First-principles data

Within r2SCAN+rVV10, Pb3HgS2Se2 (space group R3m) (remark: doubtful: it includes the strain energy of another functional's geometry) is found to have a formation energy of -0.37 eV/atom.
Mn3GaVSe8 (space group R3m) was studied in MACE-MPA-0 (machine-learned potential), where its formation energy equals -0.56 eV/atom.
Within BEEF-vdW, ordered Mo0.25W0.75Te2 (space group P-1) (remark: doubtful: it includes the strain energy of another functional's geometry) is found to have a formation energy of -0.08 eV/atom.
Within PET-OMat-S (machine-learned potential), Au7AgCuSn3 (space group Imm2) is found to have a formation energy of -0.05 eV/atom.
Within DFT (PBEsol), Pb3MgS4 (space group Cmmm) is found to have a formation energy of -0.72 eV/atom.
Lu2MoO6 (space group I-42m) was studied in DFT (r2SCAN), where its formation energy equals -3.14 eV/atom.
Within DFT (PBEsol), SrPbBi2 (space group P4/mmm) is found to have a formation energy of -0.47 eV/atom.
HfMnSb (space group P4/nmm) was studied in DFT (PBEsol), where its formation energy equals -0.34 eV/atom.
Ca3N2 (space group P63/mmc) was studied in DFT (PBEsol), where its formation energy equals -0.82 eV/atom. As measured, Ca3N2 (Ia-3) has a formation enthalpy of -439 kJ/mol (by oxide melt drop solution calorimetry).
Au2Cu2SnBi (space group Cmcm) was studied in DFT (r2SCAN), where its formation energy equals 0.00 eV/atom.
CuSiS2Se (space group C2/m) was studied in rev-vdW-DF2, where its formation energy equals -0.43 eV/atom.
Within MACE-MPA-0 (machine-learned potential), ordered Cd0.4Hg0.6S0.4Se0.6 (space group Cm) is found to have a formation energy of -0.36 eV/atom.
Within DFT (PBEsol), NbSn (space group I4/mmm) is found to have a formation energy of -0.08 eV/atom.
Si2CGe (space group C2/m) was studied in DFT (LDA) (remark: doubtful: it includes the strain energy of another functional's geometry), where its formation energy equals 1.00 eV/atom.
Within SevenNet-l3i5 (machine-learned potential), W2NbGe2 (space group P4/mbm) is found to have a formation energy of 0.00 eV/atom.
Within DFT (r2SCAN), AgMgInTe3 (space group Cm) is found to have a formation energy of -0.59 eV/atom.